Compound & Space group & Case & Theory & Remark & Top optical phonon [cm⁻¹] & measured \\
\hline
Cs$_{3}$O$_{2}$S$_{2}$Ta & Imm2, no. 44 & under 0.5 GPa & r2SCAN & without LO-TO splitting & 854 & - \\
P$_{2}$ScTi & R-3m, no. 166 & under 10 GPa & PBEsol & without LO-TO splitting & 426 & - \\
Ni3SnN & Pm-3m & -1.5% biaxial strain in the (111) plane & MACE-MPA-0 (machine-learned potential) & without LO-TO splitting & 429 & - \\
Mg3Pt2PdGa3 & P-62m & - & PET-MAD-S 1.6 (machine-learned potential) & without LO-TO splitting & 250 & - \\
Ag$_{6}$BMg$_{2}$ & Fm-3m, no. 225 & - & PET-MAD-S 1.6 (machine-learned potential) & without LO-TO splitting & 479 & - \\
TiAu4Al & Cmmm & - & MACE-MPA-0 (machine-learned potential) & without LO-TO splitting & 237 & - \\
FePt$_{2}$V & P4/mmm, no. 123 & - & r2SCAN & doubtful; without LO-TO splitting & 235 & - \\
CdMg$_{2}$Se$_{5}$Zn$_{2}$ & Imm2, no. 44 & - & PET-OMat-S (machine-learned potential) & without LO-TO splitting & 324 & - \\
Ag$_{2}$AlBSe$_{4}$ & I-4, no. 82 & - & PBEsol & without LO-TO splitting & 545 & - \\
GeBiTe3 & R-3 & - & PBEsol+D3(BJ) & without LO-TO splitting & 293 & - \\
rock-salt zirconium carbide & - & [111] axis strained uniaxially by -2% & PBEsol & without LO-TO splitting & 456 & unstrained ZrC (Fm-3m): zone-centre TO phonon 13 THz (zone-centre optical mode, TO and LO not distinguished) \\
Fe$_{2}$Na$_{2}$OTe$_{2}$ & I4/mmm, no. 139 & fixed Na$_{2}$Fe$_{2}$OSe$_{2}$ cell & r2SCAN & without LO-TO splitting & 441 & - \\
Pb$_{3}$SeSn$_{2}$Te$_{4}$ & I4mm, no. 107 & +2.4% uniaxial deformation along [100], cell otherwise fixed & PBEsol & without LO-TO splitting & 122 & - \\
At$_{2}$Br & C2, no. 5 & - & r²SCAN+D3(BJ) & without LO-TO splitting & 163 & - \\
YAP (yttrium orthoaluminate) & - & [100] axis strained uniaxially by +1.2% & r2SCAN & without LO-TO splitting & 730 & - \\
diplatinum silicide (Pt$_{2}$Si) & I4/mmm, no. 139 & - & LDA & without LO-TO splitting & 355 & - \\
BCNa & P6$_{3}$/mmc, no. 194 & +3% (0001) biaxial strain, out-of-plane dimension fixed & r²SCAN+D3(BJ)-ATM & without LO-TO splitting & 951 & - \\
HgMgSe$_{2}$ & P3m1, no. 156 & - & PET-MAD-S 1.6 (machine-learned potential) & without LO-TO splitting & 303 & - \\
molybdenum disulfide (MoS$_{2}$) & P4$_{2}$/mnm, no. 136 & - & PBEsol & without LO-TO splitting & 475 & MoS2 (P63/mmc): highest zone-centre phonon 470 cm⁻¹ (300 K, infrared reflectivity) \\
B8 barium oxide & - & [1-100] axis strained uniaxially by +2.4% & HSE06 & without LO-TO splitting & 434 & unstrained BaO (Fm-3m): highest zone-centre phonon 146 cm⁻¹ (infrared TO mode) \\
CMo$_{2}$Si & Pmm2, no. 25 & - & PBEsol & without LO-TO splitting & 565 & - \\
Cd$_{4}$HgSeTe$_{4}$ & R3m, no. 160 & (0001) plane strained biaxially by +1.5% & r2SCAN & without LO-TO splitting & 179 & - \\
Ag$_{7}$Si & Fm-3m, no. 225 & - & HSE06 & without LO-TO splitting & 174 & - \\
InMn$_{2}$Rh & F-43m, no. 216 & fixed Mn$_{2}$CoIn cell & r2SCAN & without LO-TO splitting & 264 & - \\
AsTe$_{2}$ & C2/m, no. 12 & fixed SbTe$_{2}$ cell & PET-OMAD-S+D3(BJ) (machine-learned potential) & without LO-TO splitting & 195 & - \\
Rb$_{4}$SSe & P4/mmm, no. 123 & - & HSE06 & without LO-TO splitting & 156 & - \\
2H-molybdenum ditelluride & P6$_{3}$/mmc, no. 194 & [11-20] axis strained uniaxially by +2% & r²SCAN+rVV10 & without LO-TO splitting & 291 & unstrained MoTe2 (P63/mmc): highest zone-centre phonon 290 cm⁻¹ (micro-Raman) \\
MoRu & Pm-3m & on the lattice of VRu & PBEsol & without LO-TO splitting & 67 & - \\
Hg5S3SeTe & R3m & on the lattice of Cd5S3SeTe & r2SCAN & without LO-TO splitting & 279 & - \\
NPSc$_{2}$ & P4/mmm, no. 123 & under 4.5 GPa & optB88-vdW & without LO-TO splitting & 467 & - \\
CuGeSiZr & P4/nmm, no. 129 & - & SevenNet-l3i5 (machine-learned potential) & without LO-TO splitting & 323 & - \\
Al$_{2}$C$_{4}$TaTi$_{5}$ & P3m1, no. 156 & - & SevenNet-l3i5 (machine-learned potential) & without LO-TO splitting & 686 & - \\